crystal  symmetry  case  theory  remark  result  measured
Al2LaSi2(10-12) surface  P-3m1, No. 164  -  r²SCAN  -  work function φ 4.09 eV  -
sulvanite copper tantalum sulfide(100) surface  -  -  r²SCAN  -  ionisation energy 4.77 eV  -
Sr2SnBi2  Immm  -  G₀W₀@r2SCAN  -  τe at 2 eV (G₀W₀) 9.0 fs; inelastic mean free path (IMFP) of 2 eV electrons from G₀W₀ 4.7 nm; inelastic mean free path (IMFP) of 5 eV electrons from G₀W₀ 1.09 nm; hot-hole lifetime at 2 eV (G0W0) 3.9 fs; inelastic mean free path (IMFP) of 2 eV holes from G₀W₀ 2.0 nm  -
Mn2TiO4 (manganese orthotitanate)  P4322, No. 95  -  r2SCAN+U  -  theoretical band gap 1.78 eV  -
CuPt-ordered GaAs0.5P0.5  -  -  HSE  -  mean atomic volume 21.6 Å³/atom  -
ordered Mg0.5Cd0.5SiP2  I-4, No. 82  temperature: 300  HSE  -  lattice contribution to the thermal conductivity at room temperature, maximum over all directions (Boltzmann transport, HSE06) 14.73 W/m·K; isotropic average of κl at room temperature in the absence of isotopic disorder (HSE06 Boltzmann transport calculation) 14.56 W/m·K; τ_4ph⁻¹/τ_tot⁻¹ for heat-carrying phonons at room temperature (HSE06, Boltzmann equation) 6.7 %; MFP below which phonons contribute 50% of κ_lat at room temperature (HSE06, BTE) 300.3 nm; κL along a at room temperature (HSE06, BTE) 14.73 W/m·K; lattice thermal conductivity along the b axis at room temperature from the Boltzmann transport equation with HSE06 14.73 W/m·K  -
La5LiSi4ON10  P1, No. 1  -  HSE  -  theoretical band gap 3.42 eV  -
BiInSr  P4/nmm, No. 129  -  r2SCAN+rVV10  -  Drude plasma frequency for E ∥ a 2.93 eV; plasma frequency for light polarized along b 2.93 eV; c-axis plasma frequency 2.98 eV; maximum plasma frequency over all directions 2.98 eV  -
rock-salt hafnium monocarbide  Fm-3m, No. 225  -  r2SCAN with spin-orbit coupling  -  band gap calculated with r2SCAN including spin-orbit coupling 0.00 eV  -
SrNb2O6  C2/c  -  DD-r2SCANH with spin-orbit coupling  -  theoretical band gap 5.34 eV  SrNb2O6 (P21/c): band gap = 4.18 eV (powder, UV-vis diffuse reflectance absorption edge)
Be2Mo2Ta(201) surface  P4/mbm, No. 127  -  r²SCAN  -  γ_surf 3.33 J/m^2  -
AuIr2(01-12) surface  P-3m1, No. 164  -  r²SCAN  perhaps lowered by a distortion  γ_surf 1.80 J/m^2  -
wakefieldite (yttrium orthovanadate)  -  -  r²SCAN  -  ρ 4.24 g/cm³; decomposition energy (negative if stable) -203 meV atom⁻¹; atomisation energy per atom 6.64 eV atom⁻¹  density = 4.23 g/cm³ (zircon, single crystal)
ordered Mg0.5Cd0.5GeAs2  I-4, No. 82  -  HSE  -  theoretical band gap 1.11 eV  -
Pd6Si  Cmcm, No. 63  -  r²SCAN  -  mean atomic volume 14.8 Å³/atom  -
BeGeAs2  I-42d  -  r²SCAN  -  κ_lat along the a axis at room temperature from the phonon Boltzmann equation in r2SCAN 46.43 W/m·K; κ_lat,b (300 K, BTE, r2SCAN) 46.43 W/m·K; κph ∥ c (300 K, BTE, r2SCAN) 45.32 W/m·K; phonon mean-free-path at a normalised accumulated thermal conductivity of 0.5 at room temperature (Peierls–Boltzmann equation, r²SCAN) 336.3 nm; Tr(κL)/3 of the isotopically pure material at room temperature (BTE, r2SCAN functional) 48.79 W/m·K; proportion of heat-carrying phonon scattering due to four-phonon interactions in an r2SCAN BTE calculation at room temperature 6.1 %  -